With r2SCAN+rVV10, we obtain for trirutile Al2TeO6 a cell volume per atom of 9.5 Å³/atom. Calculations on a (001)-oriented surface of Co2 Pb1 Sn1 Ta2 W2 [I4/mmm] with r2SCAN yield a WF of 4.44 eV. With r2SCAN+rVV10, we obtain for Pb2Hf5N4 [P-3m1] a density ρ of 13.13 g/cm^3, an atomisation energy per atom of 6.77 eV/atom and a Fermi-level density of states of 0.439 per eV per atom. With r2SCAN, we obtain for a (120)-oriented surface of Ba3 O4 Zn1 [Pmc21] a surface energy γ of 0.58 J/m². With HSE06, we obtain for Zn2Sn2As3N [C2] a cell volume per atom of 21.8 Å³/atom. With HSE06 with spin-orbit coupling, we obtain for ordered InAs0.125P0.875 [F-43m] a HSE06 energy gap without minus with spin-orbit interaction of 0.05 eV. With r2SCAN+rVV10, we obtain for Cs1 Ga1 Hf1 Si9 Te2 Ti4 Zr1 [Pmm2] a cell volume per atom of 18.0 Å³/atom. With r2SCAN, we obtain for Mo3 Os1 Ta4 [Pmmm] a cell volume per atom of 16.5 Å³/atom. With r2SCAN, we obtain for Fe4NiSn4 [C2/m] a largest atomic magnetic moment of 2.85 μ_B, a volume magnetization μ0M of 0.81 T and a magnitude of the spin polarization at the Fermi level of 25 %. Calculations on a (11-21)-oriented surface of Cd3 Se2 Te1 [P3m1] with r2SCAN+rVV10 yield a surface energy γ of 0.48 J/m². Calculations on ZnAl2Se4 (zinc aluminum selenide) [Fd-3m] with r2SCAN yield an enthalpy of formation of -0.95 eV/atom. In the lab, As2 Cu4 Sr1 (R-3m) shows a volume of 17.08 Å³/atom (diffraction). With r2SCAN, we obtain for As2 Cu4 Sr1 [R-3m] a cell volume per atom of 16.8 Å³/atom.